Calculated properties

Crystal	Space group	Case	Theory	Remark	Result	experimental value
WTiS2Se2	P-6m2, #187	-	GFN1-xTB (tight binding)	-	G_Hill 20.24 GPa; isotropic Young's modulus in the Voigt–Reuss–Hill (VRH) scheme 53.85 GPa; stiffness matrix element C11 132.6 GPa; stiffness matrix element C12 39.62 GPa; stiffness matrix element C13 21.15 GPa; stiffness matrix element C33 72.53 GPa	-
TiMg	R-3m, #166	-	PBEsol	-	E_form 0.20 eV/atom	-
In3P2As	P3m1	-	MACE-MPA-0 (machine-learned potential)	-	average volume per atom 27.6 Å^3/atom	-
AlSb	F-43m	-2.4% uniaxial strain along [110]	PBE+D3(BJ)	-	minimum optical phonon frequency ω_min at the Γ point (imaginary modes negative) 318.8 cm-1; relative permittivity ε_r (electronic contribution, averaged over directions) 11.68	unstrained AlSb (cubic, F-43m): electronic permittivity = 10.2
MgGa2O4 (magnesium gallate)	R3m, #160	-	MACE-MPA-0 (machine-learned potential)	-	average volume per atom 10.6 Å^3/atom	-
Hg3SSeTe	P3m1, #156	using the Cd3SSeTe cell parameters	PET-MAD-S 1.6 (machine-learned potential)	without LO-TO splitting	ω_max(Γ) 253 cm-1	-
zinc-blende SiGe	F-43m	-	GFN1-xTB (tight binding)	-	average volume per atom 23.1 Å^3/atom	-
Al2B4N5P	P3m1	-	r2SCAN	doubtful: the k-mesh, or the interpolation on it, may be too coarse	N(E) within ~0.4 eV of E_F 0.157 states/eV per atom	-
ordered SrPd2AsSb0.5P0.5	P4mm, #99	biaxially strained by +2.4% in the (100) plane	PET-MAD-S 1.6 (machine-learned potential)	-	energy difference ΔE with respect to the unstrained lattice 10.48 meV/atom; average in-plane stress (σ_xx + σ_yy)/2 (tensile > 0) 3.285 GPa	-
Pt3Cu2Hg3	P4mm, #99	+1% biaxial strain parallel to (001), zero out-of-plane strain	PET-MAD-S 1.6 (machine-learned potential)	-	energy difference ΔE with respect to the unstrained lattice 2.425 meV/atom; average in-plane stress (σ_xx + σ_yy)/2 (tensile > 0) 2.236 GPa	-
HfSi3O8	Cmmm, #65	-	PBEsol	-	minimum optical phonon frequency ω_min at the Γ point (imaginary modes negative) 55.68 cm-1	-
BaBPF10	P-62m	+1.5% biaxial strain in the (0001) plane	PBE	-	energy difference ΔE with respect to the unstrained lattice 0.586 meV/atom; average in-plane stress (σ_xx + σ_yy)/2 (tensile > 0) 0.505 GPa	-
SnGe3	P-3m1	+0.8% biaxial strain in the (0001) plane	PBEsol	-	lattice parameter a 4.195 Å; c 13.65 Å; ρ 5.373 g/cm3; mean nearest-neighbour distance 2.506 Å; shortest bond length from Ge to its first coordination sphere 2.460 Å; maximum first-shell bond length around germanium 2.604 Å	-
ordered Zr0.5Ti0.5O2	Cmmm, #65	biaxially strained by +1% in the (001) plane	PBEsol	doubtful	CBM effective mass 0.89 m0	-
Ru2PS2Br	P21, #4	biaxially strained by +2.25% in the (001) plane	LDA	-	average volume per atom 16.0 Å^3/atom	-
SnPbSSe	-	2D sheet	HSE06@PBE	doubtful	electron affinity (EA) 3.19 eV	-
Ca4SiIBr3	P-43m, #215	-	PBE0@PBE	-	theoretical lowest direct bandgap 1.730 eV	-
Pb3Zn2S3Se2	Cm, #8	-	PET-OMat-S (machine-learned potential)	without LO-TO splitting	ω_max(Γ) 312 cm-1	-
SnPtTe4	P2/m, #10	-	PBE	doubtful: it includes the strain energy of another functional's geometry	E_form -0.22 eV/atom	-
δ′-dititanium nitride	-	biaxially strained by +1.5% in the (001) plane	optB88-vdW	doubtful: it includes the strain energy of another functional's geometry	energy difference ΔE with respect to the unstrained lattice -4.335 meV/atom	-
WTaS4	P-6m2	-	PBEsol	doubtful: it includes the strain energy of another functional's geometry	E_form -1.03 eV/atom	-
Zn2SeS	P-4m2	+2% biaxial strain in the (001) plane	PBE+D3(BJ)	-	minimum optical phonon frequency ω_min at the Γ point (imaginary modes negative) 77.11 cm-1	-
MoReS2Se2	-	sheet, +1.5% biaxial strain in its plane	PET-MAD-S 1.6 (machine-learned potential)	-	energy difference ΔE with respect to the unstrained lattice 4.700 meV/atom; average in-plane stress σ_2D (+ tensile, − compressive) 1.605 N/m	-
Ba2LaRuO6	R-3, #148	-	SevenNet-0 (machine-learned potential)	-	average volume per atom 16.1 Å^3/atom	Ba2LaRuO6 (P-1): volume = 15.59 Å³/atom (diffraction)